{"formula": "2H epsilon-GaSe", "expt.": "bulk modulus = 34 GPa (give or take 2, by compression)", "xc": "PBE+D3(BJ)", "bulk modulus B [GPa]": 31}
{"formula": "zinc-blende ZnS", "case": "+2% biaxial strain parallel to (001), zero out-of-plane strain", "expt.": "unstrained ZnS (β, F-43m): band gap = 3.6 eV (0 K)", "xc": "DFT-PBEsol", "calculated lowest direct band-gap energy E_dir [eV]": 1.871}
{"formula": "Li9Ge4 (lithium germanide)", "sg": "P63/mmc", "case": "-1.2% [0001] uniaxial strain", "xc": "DFT-PBE", "electronic DOS in a window of about ±0.4 eV centered on the Fermi energy [states/eV per atom]": 0.200, "strain energy [meV per atom]": 0.799, "uniaxial stress (tension positive) [GPa]": -1.442}
{"formula": "BaHgTe2 (barium mercury telluride)", "sg": "R-3m", "xc": "PET-MAD-S 1.6 (machine-learned potential)", "elastic constant C11 [GPa]": 36.40, "elastic constant C12 [GPa]": 49.32, "elastic constant C13 [GPa]": 29.91, "elastic constant C33 [GPa]": 52.77, "elastic constant C44 [GPa]": 4.03}
{"formula": "KCsTeCl6", "sg": "F-43m", "case": "-1% [110] uniaxial strain", "xc": "DFT-PBE", "strain energy [meV per atom]": 0.351, "uniaxial stress (tension positive) [GPa]": -0.142}
{"formula": "ordered AlSe0.5S0.5", "case": "two-dimensional structure", "xc": "optB88-vdW", "remark": "without LO-TO splitting", "highest-frequency Γ mode without LO–TO splitting [cm⁻¹]": 472}
{"formula": "Pt3TaS6Se2", "sg": "P2/m", "case": "ε_biax = +2% in the (100) plane", "xc": "GFN1-xTB (tight binding)", "remark": "doubtful: the average over energy may be far from the value at the Fermi level itself, and can even change the other way", "electronic DOS in a window of about ±0.4 eV centered on the Fermi energy [states/eV per atom]": 0.358}
{"formula": "Lu2MgS4 thiospinel", "case": "+3.6% biaxial strain parallel to (001), zero out-of-plane strain", "xc": "DFT-PBEsol", "mean in-plane normal stress in the tension-positive convention [GPa]": 4.825}
{"formula": "Zr-Ni-Al compound ZrNiAl", "sg": "P-62m", "case": "ε_biax = -4.5% in the (0001) plane", "xc": "DFT (LDA)", "electronic DOS in a window of about ±0.2 eV centered on the Fermi energy [states/eV per atom]": 0.796}
{"formula": "ordered LiGa0.5Al0.5Ge", "sg": "P-4m2", "xc": "DFT-PBE", "mass per unit volume [g/cm^3]": 3.855, "mean nearest-neighbor separation [Å]": 2.613}
{"formula": "Sr2FeO3Cl", "sg": "P4/nmm", "case": "-3% uniaxial strain along [110]", "expt.": "unstrained Sr2FeO3Cl (P4/nmm): volume = 15.72 Å³/atom (diffraction)", "xc": "DFT-PBEsol", "volume [Å³ per atom]": 15.2}
{"formula": "ThZnSe3", "sg": "Cmcm", "xc": "DFT-HSE06", "calculated lowest direct band-gap energy E_dir [eV]": 1.602}
{"formula": "Al2Ga5PAs6", "sg": "R3m", "xc": "DFT-PBEsol", "formation enthalpy [eV per atom]": -0.36}
{"formula": "ZrV3Si4 (zirconium vanadium silicide)", "sg": "Pm", "xc": "optB86b-vdW", "calculated band gap [eV]": 0.00}
{"formula": "HfRu2N3", "sg": "P-3m1", "xc": "TPSS", "remark": "doubtful: it includes the strain energy of another functional's geometry", "formation enthalpy [eV per atom]": -0.22}
{"formula": "MgGeO2", "sg": "P4/nmm", "xc": "MACE-MPA-0 (machine-learned potential)", "remark": "doubtful: it includes the strain energy of another functional's geometry", "formation enthalpy [eV per atom]": -1.82}